Calculated properties

compound & symmetry & case & method & remark & result & experiment \\
\hline
indium gallium aluminum oxide (InGa2AlO6) & R3 & +0.5% uniaxial strain along [0001] & SevenNet-0 (machine-learned potential) & - & volume 10.4 Å³/atom & - \\
demicheleite-(Cl) (BiSCl) & - & - & PBE+D3(BJ) & - & theoretical minimum vertical band gap 1.881 eV & band gap 1.89 eV (SbSI type) \\
potassium tantalum vanadium oxide (K2TaVO6) & P4/mmm & on the lattice of K2TaNbO6 & r2SCAN & without LO-TO splitting & highest-frequency Γ mode without LO–TO splitting 668 cm⁻¹ & - \\
ZrCo6Si2Ge4 & P-6m2 & - & r2SCAN & - & mean density of states in a window of roughly ±0.4 eV centred on E_F 0.537 states/eV per atom & - \\
Ba3SrZr2Pb2O12 & I4mm & - & HSE06 & - & theoretical energy band gap 1.70 eV & - \\
Ge9Si & R3m & -2% uniaxial strain along [11-20] & LDA & - & strain energy 3.858 meV/atom; longitudinal stress in uniaxial tension (+) or compression (−) -2.844 GPa & - \\
Mg4InSb & R-3m & - & r2SCAN & - & theoretical energy band gap 0.00 eV & - \\
lithium magnesium manganese oxide (Li2MgMn3O8) & R-3m & +2.4% uniaxial strain along [0001] & PBE & - & maximum site-projected spin moment 2.875 μ_B & unstrained Li2MgMn3O8 (cation-ordered cubic spinel, P4332): ordered moment 3 μB (powder, for Mn, 1.8 K, SQUID magnetisation isotherm up to 7 T) \\
In2GaP3 & I-4m2 & -3% biaxial strain in the (001) plane & PBEsol+D3 & without LO-TO splitting & highest-frequency Γ mode without LO–TO splitting 372 cm⁻¹ & - \\
BaSnO2F2 & R3m & - & PBE & - & ρ 5.944 g/cm^3; mean NN distance 2.225 Å; a 3.951 Å; lattice parameter c 20.21 Å; mean distance between the Sn site and its first-shell neighbors 1.997 Å & - \\
cesium lanthanum sulfide (CsLaS2) & R-3m & +2% biaxial strain in the (0001) plane & PBE & - & theoretical energy band gap 2.54 eV & - \\
SnSi3C4 & Amm2 & +0.8% uniaxial strain along [100] & PBE & - & theoretical energy band gap 0.94 eV & - \\